DFT results

* 3R-tungsten disulfide, (0001)-plane biaxial strain: +2.4%: rev-vdW-DF2 V/N 18.6 A^3/atom; vs experimental value: unstrained WS2 (R3m): volume = 17.74 Å³/atom (diffraction)
* AlInHg₂Br₄ (space group Cm, monoclinic): r²SCAN V/N 34.7 A^3/atom
* CsKO2Cl (space group Cm): r²SCAN V/N 27.2 A^3/atom
* MoTa₂Nb (space group Fm3̄m, cubic): r2SCAN-L V/N 17.4 A^3/atom
* NbPt2 (space group Immm), -0.8% biaxial strain in the (001) plane: rVV10 V/N 16.5 A^3/atom; vs experimental value: unstrained NbPt2 (Immm): volume = 15.60 Å³/atom (diffraction)
* cuprite (cuprous oxide), at p = 2 GPa: rSCAN V/N 12.6 A^3/atom; vs experimental value: Cu2O (Pn-3m) at ambient pressure: volume = 12.97 Å³/atom (diffraction)
* ZnLa₂Ca (space group P4/mmm, tetragonal), (100)-plane biaxial strain: +1.6%: r2SCAN+SOC V/N 34.7 A^3/atom
* PdZrGe (space group P6₃mc, hexagonal): MS2 V/N 17.4 A^3/atom